DFT-PBE run on ordered Zr₀.₅Ti₀.₅Si (Pmmm, orthorhombic) finished: bulk modulus = 121 GPa
PET-OMat-S (machine-learned potential) run on HfMo₂VO₈ (P4̄m2, tetragonal) (remark: doubtful: it relaxed to a cell whose proportions differ from the given one's by over 8%) finished: bulk modulus = 171 GPa
PET-MAD-S 1.6 (machine-learned potential) run on NaCl-type BaO finished: bulk modulus = 74 GPa; vs measured: bulk modulus = 72 GPa (powder)
DFT-PBEsol run on In2GaP3 (P3m1) finished: bulk modulus = 71 GPa